crystal & symmetry & case & method & remark & result & lab value \\
\hline
NbWS4 & P-6m2 & neutral Nb vacancy, 24-atom cell, from the pure elements & PET-MAD-S 1.6 (machine-learned potential) & doubtful: it includes the strain energy of another functional's geometry & defect formation enthalpy ΔH$_f$ 5.90 eV & - \\
MnBi$_2$Se$_2$Te$_2$ & R$\bar{3}$m & 2D slab, 2 layers & DFT-LDA & - & electron affinity 4.13 eV & - \\
rhombohedral tetraaluminium tricarbide & - & (11$\bar{2}$0)-oriented surface, 8.4 Å film & DFT (PBE) & - & calculated bandgap energy 0.97 eV & bulk Al4C3 (R-3m): band gap = 3.0 eV (approximate value) \\
L12 TiZn3 & Pm-3m & (111) surface, 8.9 Å film & DFT (PBE) & - & D(E) averaged from about 0.2 eV below to about 0.2 eV above E$_F$ 0.843 states/eV per atom & - \\
half-Heusler ZrCoSb & F-43m & S substituting for Sb, 1 in 8 & DFT (PBEsol) & - & substitution energy E$_{sub}$ 1.04 eV & - \\
lanthanum chromium germanide (LaCrGe$_3$) & P6$_3$/mmc & - & SCAN & - & D(E) averaged from about 0.4 eV below to about 0.4 eV above E$_F$ 0.402 states/eV per atom; spin polarization around the Fermi energy -5.54 %; largest on-site spin moment 1.780 μ_B & ordered moment = 1.4 μB (hexagonal perovskite, for Cr, 5 K, neutron powder diffraction) \\
calcium magnesium sulfide (CaMgS$_2$) & R$\bar{3}$m & (10$\bar{1}$0)-oriented surface, 6.7 Å film & WC & - & calculated bandgap energy 1.85 eV & - \\
intermetallic TiMo & Cmmm & (100)-oriented surface, 7.9 Å film & PET-MAD-S 1.6 (machine-learned potential) & - & specific surface energy 2.70 J m⁻² & - \\
monoclinic gallium sesquioxide & - & (100)-oriented surface, 12.1 Å film & r2SCAN meta-GGA & doubtful: it includes the strain energy of another functional's geometry & specific surface energy 0.73 J m⁻² & - \\
PbGeCSi & R3m & (11$\bar{2}$0)-oriented surface, 5.8 Å film & DFT (PBE) & - & average nearest-neighbour interatomic distance 2.091 Å; slab thickness between the outermost nuclei 4.717 Å; minimum interatomic distance 1.767 Å & - \\
InGa$_3$PAs$_2$Sb & Pmm2 & - & MACE-MPA-0 (machine-learned potential) & - & polycrystalline longitudinal sound velocity 4.363 km s⁻¹; shear sound speed (polycrystalline) 2.380 km s⁻¹; Θ$_D$ (elastic) 267.4 K & - \\
alpha′-Ag$_3$In & Pm$\bar{3}$m & $\mathrm{Mg_{Ag}}$, 1 in 24 & r2SCAN meta-GGA & - & average nearest-neighbor distance at the 12-coordinate dopant site 2.970 Å; per-atom volume change ΔV/V$_0$ 0.373 % & - \\
Sb2SSeTe & R3m & sheet, 1 layer & r2SCAN+D4 & doubtful & ionization potential (IP) 5.63 eV & - \\
WSiC$_2$ & R3m & - & PET-MAD-S 1.6 (machine-learned potential) & - & volume per atom 11.4 Å3/atom & - \\
wurtzite ZnO & P63mc & neutral Cu interstitial, 36-atom cell, Zn-rich & MACE-MPA-0+D3(BJ) (machine-learned potential) & - & defect formation enthalpy ΔH$_f$ 3.38 eV & - \\
PbCaZrTiO$_6$ & I$\bar{4}$ & - & SevenNet-l3i5+D3(BJ) (machine-learned potential) & - & volume per atom 12.7 Å3/atom & - \\
Pb$_8$Se$_3$STe$_4$ & I4/mmm & - & r2SCAN meta-GGA & - & m$_e$* 0.17 m_0 & - \\
Si3H & - & sheet & DFT (PBEsol) & - & ionization potential (IP) 4.78 eV & - \\
MgBiSbO$_6$ & P4$_2$nm & - & DFT (PBEsol) & - & shear sound speed (polycrystalline) 3.301 km s⁻¹; Θ$_D$ (elastic) 477.9 K & - \\
3C-metallic silver & - & $\mathrm{Au_{Ag}}$, 1 in 27 & vdW-DF-cx & doubtful & D(E) averaged from about 0.4 eV below to about 0.4 eV above E$_F$ 0.283 states/eV per atom & - \\
ZrGeSi & Fdd2 & (010)-oriented surface, 4.6 Å film & optB88-vdW & doubtful: it includes the strain energy of another functional's geometry & specific surface energy 1.57 J m⁻² & - \\
lithium cerium oxide (Li$_8$CeO$_6$) & R$\bar{3}$ & - & HSE06 hybrid DFT & - & calculated largest energy gap near the Fermi level 4.672 eV; calculated E$_{gap}$ (HOMO-LUMO) 4.672 eV & - \\
bulk Janus 3R-MoSSe & - & 2D slab, 3 layers & HSE03 & doubtful & electron affinity 3.52 eV & - \\
Ge2Sn3 & C2/m & Bi substituting for Ge (site 1 of 2), 1 in 12 & r2SCAN meta-GGA & - & D(E) averaged from about 0.4 eV below to about 0.4 eV above E$_F$ 0.176 states/eV per atom & - \\